First-principles data

* InAl5As3P3 (P3m1), uniaxially strained by -0.75% along [11-20]: HSE cell volume per atom 22 Å^3/atom
* TiCoCu intermetallic (I4mm): TM electronic DOS in a window of about ±0.2 eV centered on the Fermi energy 0.696 states/eV per atom, average Fermi velocity 2.316 10⁵ m/s, spin polarization around the Fermi energy -43.90 %, maximum spin magnetic moment on a single atom 0.914 Bohr magnetons
* calcium bismuth oxide (Ca4Bi2O) (I4/mmm), under biaxial strain of +4.5% in the (100) plane, other dimensions fixed: GGA-PBEsol harmonic average of the effective mass of holes over crystal directions 0.157 mₑ, elastic strain energy 32.99 meV per atom, avg. in-plane stress (+ = tension) 4.217 GPa
* Hg2Be2SeTe3 (P3m1), +2.4% biaxial strain in the (10-10) plane: PET-OMAD-S (machine-learned potential) cell volume per atom 27 Å^3/atom
* zirconium chromium antimonide (Zr6CrSb2) (P-62m): PET-OMat-S (machine-learned potential) cell volume per atom 22 Å^3/atom
* Y5Cu4Ga intermetallic (P4/mmm), uniaxially strained by +2.4% along [001]: vdW-DF3-opt1 electronic DOS in a window of about ±0.2 eV centered on the Fermi energy 0.663 states/eV per atom
* cobalt platinum germanide (Co6PtGe4) (P3m1), -1.5% biaxial strain parallel to (0001): r²SCAN electronic DOS in a window of about ±0.4 eV centered on the Fermi energy 0.628 states/eV per atom, spin polarization around the Fermi energy -39.17 %, maximum spin magnetic moment on a single atom 1.876 Bohr magnetons
* Cd3ZnS4 (R-3m), at 12 GPa: r²SCAN cell volume per atom 17 Å^3/atom
* Mn2CrGeS6 (R3), uniaxially strained by +4.5% along [0001], zero transverse strain: r²SCAN total magnetic moment per atom 1.0 μB/atom
* Mo3S5Se (R3): r2SCAN+rVV10 electron effective mass 0.69 mₑ
* ordered NbMo0.5W0.5Se4 (Pm), +2% biaxial strain parallel to (001): DFT-LDA (remark: doubtful: the cells may differ in a second way, such as a distortion that only some of them made, so their differences needn't come from the stated change) electronic DOS in a window of about ±0.4 eV centered on the Fermi energy 0.421 states/eV per atom
* S (P3221): r2SCAN+D3(BJ) cell volume per atom 24 Å^3/atom; vs experiment: S (Fddd): volume 25.52 Å³/atom (diffraction)
* V2Ru3 intermetallic (I4/mmm): OFR2 electronic DOS in a window of about ±0.2 eV centered on the Fermi energy 0.810 states/eV per atom
* HfZn7 (Fm-3m): PET-OMAD-S (machine-learned potential) cell volume per atom 15 Å^3/atom
* ordered RhIn0.25Al0.75 (P4/mmm), -1% biaxial strain parallel to (001): r²SCAN electronic DOS in a window of about ±0.2 eV centered on the Fermi energy 0.301 states/eV per atom, elastic strain energy 0.770 meV per atom, avg. in-plane stress (+ = tension) -1.083 GPa
* LaCuCdAs2 (P3m1): RPA@r2SCAN enthalpy of formation -0.7 eV atom⁻¹
* magnesium lanthanum zirconium oxide (MgLa2ZrO6) (R-3), under biaxial strain of +1.5% in the (0001) plane, other dimensions fixed: HSE06+BSE (remark: doubtful) Eb (lowest direct exciton) 0.679 eV, energy of the first bright exciton 5.316 eV, strong optical absorption onset E_onset at 10 μm⁻¹ 5.429 eV, R at 589 nm 13.36 %, optical constant n at 589 nm 2.152
* ε-NbN, at 3 gigapascals: SCAN cell volume per atom 11 Å^3/atom; vs experiment: NbN (Fm-3m) at ambient pressure: volume 10.47 Å³/atom (diffraction)
* Zr2FeIr2CoAl2 (P-4m2), uniaxially strained by +1.5% along [001]: HSE theoretical bandgap energy 0.0 eV
* C5H13Cl3N2Zn (P21): rVV10 theoretical bandgap energy 4.8 eV
* molybdenum sulfide (MoS3) (P63): DFT-LDA electron effective mass 0.69 mₑ
* Pd4Te3SeBr8 (Cm): r2SCAN+D3(BJ) average first-shell bond length around the Br site 2.786 angstrom
* tungsten boride (WB) (I41/amd), lattice fixed to that of MnB: r²SCAN electronic DOS in a window of about ±0.2 eV centered on the Fermi energy 0.218 states/eV per atom, shear modulus (VRH average) 407.8 GPa, E_Hill 1043 GPa, single-crystal elastic constant C11 1119 GPa, single-crystal elastic constant C12 593.0 GPa, single-crystal elastic constant C13 559.5 GPa; vs experiment: unstrained WB (β, orthorhombic Bf CrB-type, Cmcm): Young's modulus 608 GPa
* ordered PbS0.5Te0.5 (R3m), +0.5% biaxial strain parallel to (0001): GGA-PBEsol cell volume per atom 29 Å^3/atom
* CsGeBiBr6 (P312): HSE theoretical smallest valence-to-conduction band gap at the same k-point 3.582 eV, shear modulus (VRH average) 3.58 GPa, E_Hill 9.66 GPa, single-crystal elastic constant C11 19.61 GPa, single-crystal elastic constant C12 12.09 GPa, single-crystal elastic constant C13 7.52 GPa
* CTe2 (R-3c), at 1 gigapascals: HSE06+D3 theoretical bandgap energy 1.3 eV
* tungsten chromium platinum phosphide (WCr2PtP) (P4/mmm): GGA-PBEsol total magnetic moment per atom 0.0 μB/atom
* Zr5Se3S (Cm): MACE-MPA-0 (machine-learned potential) (remark: without LO-TO splitting) highest optical phonon frequency at Γ 254 cm⁻¹
* C9H8BrNO2 (P-1), at 6 gigapascals: r2SCANh theoretical smallest valence-to-conduction band gap at the same k-point 2.257 eV
* ordered ZnGeP0.5As1.5 (P1), uniaxially strained by +2% along [100], zero transverse strain: AM05 theoretical bandgap energy 0.0 eV
* scandium nickel selenide (Sc2Ni2Se7) (Fd-3m): PET-OMAD-S (machine-learned potential) polycrystalline longitudinal sound velocity 4.654 km s⁻¹, S-wave velocity of the polycrystalline material 2.123 km s⁻¹, Debye temperature (elastic) 263.1 K
* Au2InGa2 (P63/mmc): GGA-PBEsol cell volume per atom 20 Å^3/atom